Computed values

Within DFT (r2SCAN), Ge3Si4C3 in R3m (at a pressure of 1.5 GPa) is found to have a volume of 14.8 Å³/atom. Within SevenNet-l3i5 (machine-learned potential), K6AsBi in P-6m2 is found to have an elastic constant C44 of 4.34 GPa, a Poisson's ratio (Hill average) of 0.328, a longitudinal speed of sound in a polycrystal of 2.631 km/s, a transverse speed of sound in a polycrystal of 1.330 km/s and an elastic Debye temperature of 126.8 K. the Ti-W compound Ti8W in I4/mmm was studied in hybrid DFT (HSE06), where its theoretical band gap equals 0.00 eV. CS14 in R-3m was studied in optB88-vdW, where its electron effective mass equals 0.52 m_e. Within rev-vdW-DF2, SnPbSeTe in P4/nmm (+0.75% isotropic strain within the (001) plane) is found to have a volume of 31.2 Å³/atom. scandium nickel aluminum silicide (Sc2Ni4AlSi3) in P-4m2 was studied in DFT (PBEsol), where its formation energy equals -0.81 eV/atom. Ag3HfF7 in Cm (-2.4% uniaxial strain along [100]) was studied in DFT (r2SCAN), where its longest distance from Ag to its first shell of neighbours equals 2.935 Å and its mean transverse strain equals 1.032 %. PtPdCuGa in P4mm was studied in PET-OMAD-S (machine-learned potential), where its elastic constant C44 equals 78.40 GPa, its Poisson's ratio (Hill average) equals 0.352, its longitudinal speed of sound in a polycrystal equals 4.353 km/s, its transverse speed of sound in a polycrystal equals 2.078 km/s and its elastic Debye temperature equals 290.9 K. Within DFT (r2SCAN), Ba6CdBiSb in P-6 is found to have a formation energy of -0.75 eV/atom. Within DFT (r2SCAN), magnesium tin telluride (Mg2SnTe4) in I-42m is found to have a bulk modulus of 22 GPa. In experiments on unstrained ZrO2 (P21/c), the volume is 11.74 Å³/atom (diffraction). Within rigid-ion Morse (force field), antipolar orthorhombic zirconia (+0.8% isotropic strain within the (001) plane) is found to have a volume of 11.5 Å³/atom. Mo5Ni6Al in Immm (on the lattice of Fe5Ni6Al) was studied in DFT (PBEsol), where its density of states within about 0.4 eV of the Fermi level equals 0.804 states/eV per atom. the Hf-Co-Ga compound Hf3Co2Ga3 in P-62m was studied in PET-OMat-S (machine-learned potential), where its volume equals 16.5 Å³/atom. Within DFT (PBEsol), In3Al2AsSb4 in C2 is found to have a median energy of the optical transitions of 2.949 eV. Within PET-MAD-S 1.6 (machine-learned potential), lead magnesium zinc telluride (Pb2MgZnTe4) in Pm is found to have a lowest optical phonon at the zone centre (negative if imaginary) of 21.02 cm⁻¹. Within optPBE-vdW, magnesium yttrium telluride (Mg3YTe4) in Cmmm (+3% isotropic strain within the (001) plane) is found to have a density of states within about 0.2 eV of the Fermi level of 0.393 states/eV per atom, an energy relative to the unstrained cell of 12.84 meV/atom and a mean in-plane stress, positive in tension of 2.389 GPa.